First-principles data

HSE06@PBE run on RbAgO [I4/mmm, No. 139] finished: calculated lowest direct bandgap = 3.023 eV
HSE06@PBE run on MgZn₂S₂Se [P3m1, No. 156], +1.5% equibiaxial strain in (0001) finished: calculated lowest direct bandgap = 2.563 eV
r2SCAN meta-GGA run on ZrCoSb [F4̄3m, No. 216], cell parameters taken from ZrCoBi (remark: without LO-TO splitting) finished: ω_max(Γ) = 209 cm^-1
GGA-PBEsol run on YTaO₄ [P4̄m2, No. 115], at a pressure of 6 GPa finished: (V − V0)/V0 = -2.959 %
WC run on Ti3Mn3InSb [Amm2] (remark: doubtful) finished: magnetic moment = 0.54 μ_B/atom
HSE06 hybrid DFT run on anatase TiO2 [I41/amd], -1.5% biaxial strain in the (100) plane finished: calculated lowest direct bandgap = 4.001 eV; vs experiment: unstrained TiO2 (anatase, I41/amd): smallest direct gap 3.5 eV
GFN1-xTB (tight binding) run on GeSi7 [Amm2], at 3 GPa finished: cell volume per atom = 21.5 Å³ per atom
MACE-MPA-0 (machine-learned potential) run on ScInO₃ [R3c, No. 161], +1% equibiaxial strain in (101̄0) finished: min. optical phonon freq. at Γ (imag. as negative) = 131.3 cm^-1
DFT-LDA run on Sc3GaAl4O12 [R3] (remark: doubtful: it includes the strain energy of another functional's geometry) finished: ΔHf = -3.60 eV/atom
PET-MAD-S 1.6+D3(BJ) (machine-learned potential) run on Sb₂SSeTe [R3m, No. 160] (remark: without LO-TO splitting) finished: ω_max(Γ) = 210 cm^-1
HSEsol run on wurtzite SiGe finished: calculated E_gap = 0.95 eV; vs experiment: Si0.5Ge0.5 (alloy, amorphous): optical gap 1.43 eV (film, hydrogenated a-Si,Ge:H, about 50 at.% Ge, magnetron sputtered, Tauc plot)
r2SCAN meta-GGA run on Li₄MnCo₃O₈ [R3̄m, No. 166] finished: magnetic moment = 0.87 μ_B/atom
RPBE run on Fe3Co2Ni [P4/mmm] (remark: doubtful: it includes the strain energy of another functional's geometry) finished: ΔHf = -0.03 eV/atom
GGA-PBEsol run on Cd₂Zn₆S₇Se [Cm, No. 8], +1.5% equibiaxial strain in (010) finished: lattice constant a = 26.95 Å, b = 3.830 Å, cell parameter along the c axis = 6.823 Å, density ρ = 4.486 g/cc, mean nearest-neighbour (NN) spacing = 2.368 Å, smallest first-neighbour distance of sulfur = 2.325 Å
MACE-MPA-0 (machine-learned potential) run on Ga₄PN₃ [P4̄3m, No. 215] finished: bulk modulus B0 = 94 GPa
HSEsol run on half-Heusler ScNiSb finished: calculated E_gap = 0.40 eV; vs experiment: band gap 0.38 eV (Arrhenius fit of resistivity)
HSEsol run on Ba₂TiSnO₆ [P4/mmm, No. 123], uniaxial strain ε = +1.2% along [001] finished: calculated lowest direct bandgap = 3.328 eV
GW (G0W0 from PBE) run on InAlN₂ [P3m1, No. 156], +1.6% equibiaxial strain in (0001) finished: calculated E_gap = 1.82 eV; vs experiment: Al0.5In0.5N (alloy, wurtzite, P63mc): optical gap 2.56 eV (film, sputtered on sapphire, degenerate n-type 10^20-10^21 cm-3, Burstein-Moss shifted)
GGA-PBE run on InGa4P5 [R3m] finished: electron effective mass m* = 0.08 m₀
r2SCAN+D3(BJ) run on SiH [P-3m1], -2% biaxial strain in the (0001) plane finished: electron effective mass m* = 0.30 m₀
GGA-PBEsol run on Ba₂SrSn₃O₉ [P4/mmm, No. 123], -3% equibiaxial strain in (001) finished: lattice constant a = 3.981 Å, cell parameter along the c axis = 12.55 Å, density ρ = 7.201 g/cc, mean nearest-neighbour (NN) spacing = 2.176 Å, smallest first-neighbour distance of barium = 2.815 Å, longest Ba bond length in the first coordination shell = 2.916 Å
PET-OMAD-S (machine-learned potential) run on GaAlAsSb [P3m1, No. 156], [11̄00], [0001] shear strain component = +1.8% finished: min. optical phonon freq. at Γ (imag. as negative) = 49.57 cm^-1
GGA-PBEsol run on Sr₃Nb₂O₈ [R3̄m, No. 166] finished: ΔHf = -2.94 eV/atom
optB88-vdW run on rock-salt InN finished: DOS within ~0.2 eV of EF = 0.020 states/eV per atom, Voigt–Reuss–Hill shear modulus = 96.17 GPa, aggregate Young's modulus Y (VRH) = 240.8 GPa, elastic stiffness c11 = 258.2 GPa, elastic stiffness c12 = 113.4 GPa, elastic stiffness c44 = 116.3 GPa